We ran PBEsol on a N dopant on an O site (NO) (site 2 of 5) in monoclinic HfO5W (space group Pm) (with 5% nitrogen) and found that its lattice parameter along the a axis is 3.845 angstrom, its b-axis lattice constant is 3.796 angstrom, its lattice constant c is 6.554 angstrom, its average bond length at the dopant site (2 nearest neighbors) is 2.083 angstrom and its lattice volume change on a per-atom basis is -0.734 %. We ran PBE+D3(BJ) on As substituting for S (next to 3 Ti) in TiSnS4 (space group P-3m1) (under -1.2% of biaxial strain in the (0001) plane, 1 in 16) and found that its lattice parameter along the a axis is 3.488 angstrom, its lattice constant c is 11.22 angstrom, its average bond length at the dopant site (3 nearest neighbors) is 2.579 angstrom and its lattice volume change on a per-atom basis is -1.891 %. We ran PBEsol on trigonal N3TiZr2 (space group P-3m1) and found that its lattice parameter along the a axis is 3.146 angstrom, its lattice constant c is 7.677 angstrom, its D_calc is 6.872 g/cm³, its mean NN distance is 2.206 angstrom and its shortest interatomic contact is 2.159 angstrom. We ran PBE+D3(BJ) on Sc substituting for Mo in WMoS2Se2 (space group P-6m2) (1 in 4) and found that its lattice parameter along the a axis is 3.275 angstrom, its lattice constant c is 12.19 angstrom, its average bond length at the dopant site (6 nearest neighbors) is 2.501 angstrom and its lattice volume change on a per-atom basis is 1.880 %. When a S dopant on an As site (SAs) in orthorhombic Al3AsInPSb2 (space group Pmm2) (1 of 4 replaced) is calculated with r2SCAN, the lattice parameter along the a axis is 4.256 angstrom, the b-axis lattice constant is 8.423 angstrom, the lattice constant c is 5.929 angstrom, the average bond length at the dopant site (4 nearest neighbors) is 2.525 angstrom and the lattice volume change on a per-atom basis is -0.327 %. We ran PBE on a Bi dopant on a Sn site (BiSn) in orthorhombic Ca2O4Sn (space group Pbam) (1 of 4 replaced) and found that its lattice parameter along the a axis is 5.820 angstrom, its b-axis lattice constant is 9.899 angstrom, its lattice constant c is 3.342 angstrom, its average bond length at the dopant site (6 nearest neighbors) is 2.272 angstrom and its lattice volume change on a per-atom basis is 2.409 %. When Si substituting for N (site 1 of 3) in Sc4AlInN6 (space group C2) (1 in 24) is calculated with PBE, the lattice parameter along the a axis is 5.542 angstrom, the b-axis lattice constant is 9.678 angstrom, the lattice constant c is 5.545 angstrom, the average bond length at the dopant site (6 nearest neighbors) is 2.510 angstrom and the lattice volume change on a per-atom basis is 3.867 %. We ran PBE on a Ga dopant on a Si site (GaSi) (site 1 of 4) in orthorhombic Ge3Si4Sn3 (space group Imm2) (with 25% gallium) and found that its lattice parameter along the a axis is 4.190 angstrom, its b-axis lattice constant is 4.098 angstrom, its lattice constant c is 30.50 angstrom, its average bond length at the dopant site (4 nearest neighbors) is 2.605 angstrom and its lattice volume change on a per-atom basis is 1.553 %. We ran PBE on β-BFe (space group Pnma) and found that its lattice parameter along the a axis is 5.419 angstrom, its b-axis lattice constant is 2.942 angstrom, its lattice constant c is 3.992 angstrom, its D_calc is 6.957 g/cm³, its mean NN distance is 1.963 angstrom and its shortest interatomic contact is 1.789 angstrom. In the lab, it shows a = 5.51, b = 2.95, c = 4.06 Å (powder, room-temperature XRD, on the paper's own axes) and a density of 6.73 g/cm³ (orthorhombic, theoretical density). When Li substituting for Ag (14-fold site) in Mg3Ag4In (space group R-3m) (1 in 16) is calculated with PBEsol, the lattice parameter along the a axis is 4.664 angstrom, the lattice constant c is 22.92 angstrom, the average bond length at the dopant site (14 nearest neighbors) is 3.038 angstrom and the lattice volume change on a per-atom basis is 0.145 %. When a N dopant on an O site (NO) in rhombohedral BaO3Ti (space group R3m) (1 of 21 replaced) is calculated with r2SCAN, the lattice parameter along the a axis is 5.689 angstrom, the lattice constant c is 7.005 angstrom, the average bond length at the dopant site (2 nearest neighbors) is 2.033 angstrom and the lattice volume change on a per-atom basis is 0.852 %. When orthorhombic Cu7Pd (space group Pmmm) is calculated with LDA, the lattice parameter along the a axis is 2.594 angstrom, the b-axis lattice constant is 5.109 angstrom and the lattice constant c is 6.894 angstrom.